According to PBEsol+DMFT, orthorhombic Y2Ni2Zn in Immm (+2.25% shear deformation between [100] and [010]) has a max. long-lived d moment (PM state) of 0.038 μ_B, a largest instantaneous d-shell moment m_inst of 0.996 μ_B and a mass enhancement m*/m of 1.110. According to HSE06+D3, α-carbon monoxide in P213 has a unit-cell edge length a of 5.609 Å, a ρ of 1.054 g/cm3, an average nearest-neighbor distance ⟨dNN⟩ of 1.131 Å, a d_min(C–first shell) of 1.131 Å and a longest C–neighbour distance in the first coordination sphere of 1.131 Å. In experiments on it, a = 5.63 Å (cubic, molecular centres on fcc lattice, below 62 K) and the density is 1.05 g/cm³ (solid, corrected to 0 K). At the MACE-MPA-0 (machine-learned potential) level, rhombohedral Al4Si3GeO14 in R-3m shows a cell volume per atom of 8.9 A^3/atom. At the r²SCAN level, orthorhombic Mo3RuCN in Imm2 (uniaxial strain ∥ [100]: -0.5%) shows a cell volume per atom of 12.0 A^3/atom. At the HSE level, trigonal RuCo2NiAl2 in P3m1 shows a net magnetization of 0.52 μB/atom. At the DFT-LDA level, Co2TaAl in P4/mmm (on the lattice of Ti2TaAl) shows a net magnetization of 0.38 μB/atom. Experimentally, unstrained Co2TaAl (Fm-3m) has a saturation moment per atom of 0.375 μB. According to r²SCAN, trigonal Sr6AgPt in P3 has a ρ of 3.802 g/cm3, an average nearest-neighbor distance ⟨dNN⟩ of 3.044 Å, a unit-cell edge length a of 7.585 Å and a c-axis lattice parameter of 21.79 Å. According to GGA-PBEsol, monoclinic Pt2NiAgAl8 in P2/m has a mean Al-site bond distance (CN = 12) of 2.737 Å.